Calculated properties

Calculations on Mn3Fe3Ni4 (P4/mmm) with PET-OMat-S (machine-learned potential) yield a G_H of 84.77 GPa, a modulus of elasticity (Hill average) of 201.4 GPa, an elastic tensor component C11 of 247.3 GPa, an elastic tensor component C12 of -30.67 GPa, an elastic tensor component C13 of 87.81 GPa and an elastic tensor component C33 of 203.7 GPa.
With SevenNet-0+D3(BJ) (machine-learned potential), we obtain for ferroelectric lithium niobate (R3c) a G_H of 50.46 GPa, a modulus of elasticity (Hill average) of 130.3 GPa, an elastic tensor component C11 of 171.4 GPa, an elastic tensor component C12 of 65.95 GPa, an elastic tensor component C13 of 67.30 GPa and an elastic tensor component C33 of 193.5 GPa. When LiNbO3 (R3c) is measured, the shear modulus is 66.2 GPa (trigonal, single crystal, 293 K, Hill average of single-crystal constants, adiabatic, resonance), the Young's modulus is 170 GPa, the C11 is 203 GPa (single crystal, constant field), the C12 is 53 GPa (single crystal), the C13 is 75 GPa (single crystal, constant field) and the C33 is 234.3 GPa (296 K, ultrasonic velocities).
Calculations on Ba3SrCu4O6 (P1) with MACE-MPA-0+D3(BJ) (machine-learned potential) yield a G_H of 15.97 GPa, a modulus of elasticity (Hill average) of 43.10 GPa, a frequency of the highest optical mode at Γ in the computed cell of 749.6 cm⁻¹, an alloy formation enthalpy from the C2/m parent compounds Ba2Cu2O3 and Sr2Cu2O3 of 3.341 meV/atom, a Hill-averaged Poisson ratio of 0.349 and a speed of sound (longitudinal, polycrystalline) of 3.734 km s⁻¹.
With MACE-MPA-0 (machine-learned potential), we obtain for tetragonal Sc4SiPS2 (I-4m2) a G_H of 62.93 GPa, a modulus of elasticity (Hill average) of 152.3 GPa, an elastic tensor component C11 of 220.4 GPa, an elastic tensor component C12 of 23.95 GPa, an elastic tensor component C13 of 22.88 GPa and an elastic tensor component C33 of 208.5 GPa.
Calculations on cubic Ba3MgO (Pm-3m) with SevenNet-0 (machine-learned potential) yield a G_H of 11.99 GPa, a modulus of elasticity (Hill average) of 32.27 GPa, an elastic tensor component C11 of 47.90 GPa, an elastic tensor component C12 of 28.51 GPa, an elastic tensor component C44 of 13.81 GPa and a Hill-averaged Poisson ratio of 0.346.
Calculations on trigonal BeZn2Se3 (P3m1) with HSE06 yield a G_H of 34.13 GPa, a modulus of elasticity (Hill average) of 87.51 GPa, an elastic tensor component C11 of 115.0 GPa, an elastic tensor component C12 of 43.18 GPa, an elastic tensor component C13 of 37.52 GPa and an elastic tensor component C33 of 136.8 GPa.
With PET-OMAD-S (machine-learned potential), we obtain for triclinic Cu4Zn2Si2Te7Se (P1) a G_H of 24.01 GPa, a modulus of elasticity (Hill average) of 63.24 GPa, a frequency of the highest optical mode at Γ in the computed cell of 349.6 cm⁻¹, an alloy formation enthalpy from the P1 parent compounds Cu2ZnSiTe4 and Cu2ZnSiSe4 of 7.361 meV/atom, a Hill-averaged Poisson ratio of 0.317 and a speed of sound (longitudinal, polycrystalline) of 3.946 km s⁻¹.
With PET-OMAD-S (machine-learned potential), we obtain for TiAgIn (P63/mmc) a G_H of 45.64 GPa, a modulus of elasticity (Hill average) of 120.1 GPa, an elastic tensor component C11 of 188.2 GPa, an elastic tensor component C12 of 93.33 GPa, an elastic tensor component C13 of 63.06 GPa and an elastic tensor component C33 of 168.3 GPa.
Calculations on orthorhombic IrPd (Fddd) with PET-OMat-S (machine-learned potential) yield a G_H of 100.8 GPa, a modulus of elasticity (Hill average) of 267.1 GPa, an elastic tensor component C11 of 351.1 GPa, an elastic tensor component C12 of 206.4 GPa, an elastic tensor component C13 of 201.1 GPa and an elastic tensor component C33 of 372.2 GPa.
With PET-OMAD-S (machine-learned potential), we obtain for monoclinic Ba3Zn2Pb4 (C2/m) a G_H of 16.99 GPa, a modulus of elasticity (Hill average) of 42.38 GPa, a frequency of the highest optical mode at Γ in the computed cell of 159.9 cm⁻¹, a Hill-averaged Poisson ratio of 0.247, a speed of sound (longitudinal, polycrystalline) of 2.593 km s⁻¹ and a transverse wave speed c_T in a polycrystalline solid of 1.502 km s⁻¹.
With PBEsol, we obtain for orthorhombic CsCuZnSe2 (Cmme) a G_H of 11.28 GPa, a modulus of elasticity (Hill average) of 29.17 GPa and a Hill-averaged Poisson ratio of 0.293.
Calculations on tetragonal Zn2InAl2 (I4/mmm) with PET-OMat-S (machine-learned potential) yield a G_H of 15.85 GPa, a modulus of elasticity (Hill average) of 43.41 GPa, an elastic tensor component C11 of 74.32 GPa, an elastic tensor component C12 of 56.53 GPa, an elastic tensor component C13 of 31.37 GPa and an elastic tensor component C33 of 112.6 GPa.
With PBEsol, we obtain for orthorhombic BaSrCa2Cu2N2 (Amm2) a G_H of 27.09 GPa, a modulus of elasticity (Hill average) of 67.89 GPa, a frequency of the highest optical mode at Γ in the computed cell of 407.3 cm⁻¹, an alloy formation enthalpy from the Cmcm parent compounds SrCaCuN and BaCaCuN of 2.628 meV/atom, a Hill-averaged Poisson ratio of 0.253 and a speed of sound (longitudinal, polycrystalline) of 4.304 km s⁻¹.
With PET-OMat-S (machine-learned potential), we obtain for monoclinic In3Al2GaN5As (Cm) a G_H of 47.36 GPa, a modulus of elasticity (Hill average) of 124.7 GPa, a frequency of the highest optical mode at Γ in the computed cell of 628.5 cm⁻¹, an alloy formation enthalpy from the Cm parent compounds In3Ga3N5As and In3Al3N5As of -9.877 meV/atom, a Hill-averaged Poisson ratio of 0.316 and an empirical Vickers hardness estimate of 7.152 GPa.
Calculations on TaTcIrAl (F-43m) with PET-OMat-S (machine-learned potential) yield a G_H of 124.2 GPa, a modulus of elasticity (Hill average) of 318.3 GPa, an elastic tensor component C11 of 407.3 GPa, an elastic tensor component C12 of 160.3 GPa, an elastic tensor component C44 of 124.7 GPa and a Hill-averaged Poisson ratio of 0.281.
With MACE-MPA-0 (machine-learned potential), we obtain for orthorhombic TiV2Ta3Ge3 (Amm2) a G_H of 93.08 GPa, a modulus of elasticity (Hill average) of 240.2 GPa, a frequency of the highest optical mode at Γ in the computed cell of 316.6 cm⁻¹, an alloy formation enthalpy from the P-62m parent compounds TiTaGe and VTaGe of 2.553 meV/atom, a Hill-averaged Poisson ratio of 0.290 and a speed of sound (longitudinal, polycrystalline) of 5.396 km s⁻¹.